First-principles data

Calculations on trirutile magnesium tantalate (external pressure of 4 GPa) with PBEsol yield a calculated band gap of 2.9 eV. Experiment gives MgTa2O6 (P42/mnm) at ambient pressure a band gap of 4.28 eV (absorption edge in optical transmission).
With GW (G0W0@LDA), we obtain for 2H-silicon carbide (ε_biax = +1.5% in the (0001) plane) a calculated band gap of 3.3 eV. In experiments on unstrained SiC (2H, P63mc), the band gap is 3.3 eV (298 K, indirect, approximate).
Calculations on a sheet of WSeTe (-1% biaxial strain in its plane) with Stillinger-Weber (force field) yield a lowest zone-center optical phonon frequency (negative if imaginary) of 131.1 cm⁻¹.
Calculations on cubic SrTiO3 (Pm-3m) with GW (G0W0@LDA) yield a calculated band gap of 3.3 eV. Experiment gives SrTiO3 (Pm-3m) a band gap of 3.2 eV (powder, photoelectrochemical photocurrent spectrum).
With HSE06@PBE, we obtain for ordered Ga0.8Al0.2P (Imm2) (ε_biax = -0.5% in the (010) plane) a calculated minimum direct band gap of 2.367 eV.
Calculations on CdB2ZrO6 (R-3) (ε_biax = +1% in the (0001) plane) with PBEsol yield a conduction-band effective mass of 0.58 m_0.
With PBEsol, we obtain for ordered Mg0.25Zn0.75O (P3m1) (external pressure of 3 GPa) a mean atomic volume of 12 A^3/atom.
Calculations on BaCaZr2O6 (Amm2) with PBEsol yield a crystallographic density D_x of 5.286 g/cm³, an average nearest-neighbor distance ⟨d_NN⟩ of 2.145 Å, an a-axis lattice constant of 8.257 Å, a lattice parameter b of 5.833 Å, a unit cell dimension c of 5.947 Å and an average distance from the Zr site to its 6 nearest neighbors of 2.084 Å.